Calculated properties

## Mg₃VO₄ (Cmmm)
HSE06 results
site magnetic moment (max.): 2.20 μB
magnetic polarization J: 0.00 T
energy change from FM to the most stable non-FM ordering: -145 meV per magnetic atom

## Tl₂TeO₆ (P321), gap: HSE06, wavelength: 589, thickness: 500
r2SCAN+rVV10 with independent particles and HSE06's gap results
polarization anisotropy of the absorption onset: 0.18 eV
linear absorption coefficient at a wavelength of 589 nm: 2.56 per μm
maximum theoretical power conversion efficiency (PCE) of a solar absorber layer 500 nm thick: 18.0 %
ε_∞ (IPA): 5.02

## chalcopyrite AgGaS₂
r2SCANh results
average volume per atom: 21.5 Å3/atom
measured: volume 21.15 Å³/atom (diffraction)

## K₄CuSb₃ (P1̄)
r2SCAN results
average volume per atom: 36.7 Å3/atom

## RuIrO₃ (R32)
r2SCAN results
volumetric mass density: 10.58 g/cc
decomposition energy ΔE_d (compound minus competing phases): 306 meV/atom
cohesive energy per atom: 5.09 eV atom⁻¹

## Li₂RuWO₆ (P1)
r2SCAN+U results
formation energy per atom: -1.93 eV atom⁻¹

## YCoMnF₇ (Cc)
r2SCAN+U results
site magnetic moment (max.): 4.26 μB
magnetic polarization J: 0.00 T
energy change from FM to the most stable non-FM ordering: -12 meV per magnetic atom

## AlMo₂(BO₃)₃ (C2/c)
r2SCAN+U results
shear elastic modulus: 96 GPa
Young's modulus: 248 GPa

## YNi₂F₇ (I4₁22)
r2SCAN+U results
net spin moment: 0.00 μ_B/atom

## Ni₅B₃ (P1̄)
r2SCAN results
volumetric mass density: 8.04 g/cc
decomposition energy ΔE_d (compound minus competing phases): 2 meV/atom
cohesive energy per atom: 5.51 eV atom⁻¹
Fermi-level density of states: 0.45 per eV per atom

## Rb₁₂GaGe₄VS₁₈ (Cm)
HSE06 results
calculated E_gap: 2.53 eV

## TiCu4As2P2 (I4/mmm)
r2SCAN+rVV10 results
formation energy per atom: -0.11 eV atom⁻¹

## MgCo (Fd3̄m)
r2SCAN results
net spin moment: 0.79 μ_B/atom

## Ti₃CrC (P2₁/m)
r2SCAN results
site magnetic moment (max.): 2.33 μB
magnetic polarization J: 0.00 T
absolute DOS spin polarization at E_F: 0.00 %

## CaScGaH₂ (I4mm)
r2SCAN results
bulk modulus B_0: 64 GPa

## BaCuO₂ (Cmcm)
r2SCAN+U results
shear elastic modulus: 27 GPa
Young's modulus: 72 GPa